rock-salt rubidium chloride [No. 225]
functional: LAK
computed min. direct gap: 5.465 eV
experiment: band gap = 8.3 eV

AgLiP₂S₆ [No. 5], -1.5% isotropic strain within the (010) plane
functional: PBEsol
remark: doubtful
reciprocal of the direction-averaged inverse hole effective mass: 0.926 m₀

RuNb2N3 [P-3m1]
functional: PBE
average DOS within approximately ±0.2 eV of the Fermi level: 0.365 states/eV per atom

O3-type sodium cobalt oxide, uniaxial strain ∥ [1-100]: +2.4%
functional: HSE06
computed min. direct gap: 4.183 eV

copper indium disulfide [No. 194]
functional: HSE06
computed min. direct gap: 2.126 eV
experiment: CuInS2 (tetragonal, I-42d): band gap = 1.5 eV (direct)

BiSb₅Tl₆ [No. 115], uniaxial strain ∥ [100]: -1%
functional: SevenNet-0 (machine-learned potential)
E_strained − E_unstrained: 0.262 meV per atom
uniaxial tensile stress (negative in compression): -0.209 GPa

ordered ScSbS₁.₅TeSe₀.₅, 2D sheet
functional: PBE
computed min. direct gap: 1.249 eV

RuCoNiGe6 [C2/m]
functional: MACE-MPA-0 (machine-learned potential)
shear modulus (VRH average): 32.46 GPa
E_VRH: 89.64 GPa
highest Γ-point phonon frequency of the simulation cell: 217.9 cm⁻¹
energy relative to the ordered Imm2 structure: 2.956 meV per atom

L10 NiFe [P4/mmm]
functional: PBE
average DOS within approximately ±0.2 eV of the Fermi level: 0.629 states/eV per atom
average Fermi velocity: 4.564 10⁵ m/s
degree of spin polarisation around EF: -46.04 %
maximum atom-resolved spin moment: 2.637 Bohr magnetons
relative energy E_rel (reference: P4/nmm structure): -48.34 meV per atom
experiment: Fe0.5Ni0.5 (alloy, Fm-3m): ordered moment = 2.6 μB (for Fe, neutron diffraction and magnetometry)

rock-salt strontium monotelluride [No. 225]
functional: PET-OMat-S (machine-learned potential)
bulk modulus: 34 GPa
experiment: bulk modulus = 40 GPa

Al₂CuNi [No. 123], +2% isotropic strain within the (001) plane
functional: MACE-MPA-0 (machine-learned potential)
lowest optical phonon frequency at Γ (imaginary shown as negative): 133.0 cm⁻¹

CaCo₄O₈ [No. 166], uniaxial strain ∥ [0001]: +1%
functional: PBE
net magnetization: 0.15 Bohr magnetons per atom

W2MoO9 [Cmmm]
functional: PBE
remark: doubtful: it includes the strain energy of another functional's geometry
heat of formation: -2.11 eV atom⁻¹

AlNbO4 [P-4m2]
functional: MACE-MPA-0 (machine-learned potential)
remark: doubtful: the cell is unstable against strain in DFT
elastic stiffness coefficient c11: 332.0 GPa
elastic stiffness coefficient c12: 256.9 GPa
elastic stiffness coefficient c13: 78.20 GPa
elastic stiffness coefficient c33: 265.2 GPa
elastic stiffness coefficient c44: -426.2 GPa

t-tellurium
functional: PET-OMat-S (machine-learned potential)
lowest optical phonon frequency at Γ (imaginary shown as negative): 78.66 cm⁻¹

nickelous carbonate [No. 167]
functional: revTPSS
maximum atom-resolved spin moment: 1.603 Bohr magnetons
experiment: ordered moment = 1.9 μB (for Ni, at 4.5 K, by neutron diffraction, on a powder)